First-principles data

Formula & Symmetry & Case & Method & Remark & Result & experiment \\
\hline
Hg$_{2}$Mg$_{6}$S$_{7}$Se & P3m1, #156 & - & r2SCAN meta-GGA & - & hole effective mass (harmonic mean over directions) 0.537 m₀ & - \\
SrCaCu$_{4}$O$_{6}$ & Pmm2, #25 & - & WC & - & computed band-gap energy 0.00 eV & - \\
Nb$_{2}$O$_{5}$ (niobium pentoxide) & P$\bar{1}$, #2 & at 16 GPa & AK13 & - & hole effective mass (harmonic mean over directions) 1.266 m₀ & - \\
BaSr2FeO5 & Immm & spins ferromagnetic & DFT (PBEsol) & - & mean density of states in a window of roughly ±0.2 eV centred on E$_{F}$ 0.419 states/eV per atom; spin polarisation in the vicinity of the Fermi level -88.71 % & - \\
LuPO$_{4}$ (lutetium phosphate) & I4$_{1}$/a, #88 & - & r2SCAN meta-GGA & - & volume per atom 10.4 Å³/atom & LuPO4 (I41/amd): volume 11.40 Å³/atom (diffraction) \\
CoPd$_{2}$Sb$_{8}$ & P$\bar{1}$, #2 & - & PBEsol+DMFT & - & computed band-gap energy 0.00 eV & - \\
Ba$_{4}$Sn$_{2}$Bi$_{5}$ & P2/m, #10 & - & HSE06 hybrid DFT & - & mean density of states in a window of roughly ±0.4 eV centred on E$_{F}$ 0.396 states/eV per atom & - \\
SnMgSSe & - & sheet, +1.5% biaxial strain in its plane & DFT (PBEsol) & without LO-TO splitting & highest optical phonon frequency at Γ 417 cm-1 & - \\
Hg3HfSe2Br6 & P21/c & - & r2SCAN meta-GGA & - & hole effective mass (harmonic mean over directions) 1.663 m₀ & - \\
H4SnNCl3 & R3 & - & LAK & - & hole effective mass (harmonic mean over directions) 0.489 m₀ & - \\
MgSn$_{3}$O$_{4}$ & P4mm, #99 & at 0.5 GPa & rev-vdW-DF2 & - & computed band-gap energy 1.09 eV & - \\
Co$_{2}$Pt$_{4}$AuCu & P4mm, #99 & -3% biaxial strain in the (110) plane & HSE06 hybrid DFT & - & mean density of states in a window of roughly ±0.2 eV centred on E$_{F}$ 0.321 states/eV per atom; spin polarisation in the vicinity of the Fermi level -20.75 %; highest spin moment of any atom 2.391 μB & - \\
WC-type ZrSe & - & - & DFT (PBEsol) & - & C$_{33}$ 253.4 GPa; C$_{44}$ 132.3 GPa; Poisson's ratio from the Hill-averaged bulk and shear moduli 0.247; polycrystalline P-wave velocity 5.724 km s⁻¹; transverse elastic wave velocity in the polycrystal 3.317 km s⁻¹; elastic Debye temperature θ$_{D}$ 407.5 K & - \\
MgZrPdIn & F$\bar{4}$3m, #216 & - & r2SCAN meta-GGA & - & compression modulus 103 GPa & - \\
WTiS$_{2}$Se$_{2}$ & P3m1, #156 & - & LAK & - & mean density of states in a window of roughly ±0.2 eV centred on E$_{F}$ 0.293 states/eV per atom & - \\
La$_{4}$Zn$_{4}$Al$_{3}$In & Pm, #6 & -2.25% uniaxial strain along [100] & r2SCAN+SOC & - & computed band-gap energy 0.00 eV & - \\
HfWO$_{5}$ & C2/m, #12 & +1% uniaxial strain along [001], other dimensions held & DFT (PBEsol) & - & hole effective mass (harmonic mean over directions) 2.206 m₀; E$_{strain}$ 1.314 meV per atom; uniaxial normal stress (compression negative) 3.384 GPa & - \\
Ga$_{4}$Al$_{3}$As$_{7}$ & R3, #146 & - & HSE06 hybrid DFT & - & m$_{e}$* 0.09 m₀ & - \\
LaY$_{3}$Ag$_{4}$O$_{4}$ & I4mm, #107 & - & r2SCAN meta-GGA & - & mean density of states in a window of roughly ±0.4 eV centred on E$_{F}$ 0.203 states/eV per atom & - \\
B1 calcium oxide & - & +2.4% uniaxial strain along [110] & PET-OMAD-S (machine-learned potential) & - & volume per atom 13.7 Å³/atom & unstrained CaO (Fm-3m): volume 13.92 Å³/atom (298 K, diffraction) \\
RbNa$_{2}$P & R3m, #160 & - & HSE06 hybrid DFT & - & E$_{form}$ -0.29 eV/atom & - \\
Fe4PtAl2 & R-3m & at 2 GPa & MS-B86bl & - & computed band-gap energy 0.00 eV & - \\
ReMoVSe5Te & Cm & +3.6% shear strain between [010] and [100] & rev-vdW-DF2 & - & computed band-gap energy 0.58 eV & - \\
Pt2FeNi2Si2 & C2/m & spins up-up-down & r2SCAN meta-GGA & - & highest spin moment of any atom 2.756 μB & - \\
CuIn$_{2}$Bi & R3m, #160 & - & MACE-MPA-0 (machine-learned potential) & - & volume per atom 25.4 Å³/atom & - \\
LaCe$_{2}$Fe$_{3}$Ge$_{9}$ & Fmm2, #42 & +1.5% biaxial strain in the (001) plane, other dimensions held & HSE06 hybrid DFT & - & mean density of states in a window of roughly ±0.4 eV centred on E$_{F}$ 0.461 states/eV per atom & - \\
NbRuMo$_{4}$ & Cmmm, #65 & - & DFT (PBEsol) & - & elastic Debye temperature θ$_{D}$ 429.7 K & - \\
MnCo$_{4}$Al$_{2}$In & Pmmm, #47 & - & DFT (PBEsol) & - & mean density of states in a window of roughly ±0.2 eV centred on E$_{F}$ 0.556 states/eV per atom; spin polarisation in the vicinity of the Fermi level 49.56 %; highest spin moment of any atom 2.690 μB & - \\
XeC$_{2}$O$_{4}$F$_{2}$ & C2/m, #12 & - & HSE06+D3(BJ) & doubtful & hole effective mass (harmonic mean over directions) 4.865 m₀ & - \\
InGaCrAlO$_{6}$ & R3, #146 & spins up-up-down & DFT (PBEsol) & - & magnetic moment 0.10 μB per atom & - \\
MgAg$_{2}$SiTe$_{4}$ & I$\bar{4}$2m, #121 & - & HSE06 hybrid DFT & - & m$_{e}$* 0.16 m₀ & - \\
SnIrSSe$_{3}$ & Pm, #6 & - & rVV10 & - & lowest Γ-point phonon frequency excluding acoustic modes (imaginary reported as negative) 75.27 cm-1 & - \\